First-principles data

| Crystal | Symmetry | System | Theory | Remark | Cell volume per atom [A^3/atom] | experiment |
|---|---|---|---|---|---|---|
| SnSi4C5 | P3m1, #156 | - | PBEsol | - | 11.4 | - |
| Al2NiTi3Hf3 | Amm2, #38 | - | MACE-MPA-0 (machine-learned potential) | - | 17.9 | - |
| PdRb2C2 | P-3m1, #164 | - | PET-OMAD-S+D3(BJ) (machine-learned potential) | - | 24.5 | volume = 26.30 Å³/atom (diffraction) |
| Ir3Ru7 | P-6m2, #187 | - | PBEsol | - | 13.6 | - |
| SnGeSe2 | R-3m, #166 | -1.2% biaxial strain in the (0001) plane | LDA | - | 23.0 | - |
| NbTi5C3N3 | Cm, #8 | -1.6% uniaxial strain along [100] | PET-OMat-S (machine-learned potential) | - | 10.1 | - |
| fluorite-type In2Pt | - | - | PBE | - | 22.9 | volume = 21.37 Å³/atom (diffraction) |
| Na3RbF4 | Cmmm | - | PBE | - | 15.7 | - |
| VWO4 | Cmmm, #65 | -2.4% uniaxial strain along [100] | MACE-MPA-0 (machine-learned potential) | doubtful: it relaxed to a cell whose proportions differ from the given one's by over 8% | 11.4 | - |
| TaWTiC3 | P3m1, #156 | - | PET-MAD-S 1.6 (machine-learned potential) | - | 10.5 | - |
| Cd5ZnSSe5 | Cm | +1.2% uniaxial strain along [010] | r2SCAN | - | 27.3 | - |
| B20 NiSi | P213, #198 | - | PBE | - | 11.5 | NiSi (Pnma): volume = 12.15 Å³/atom (diffraction) |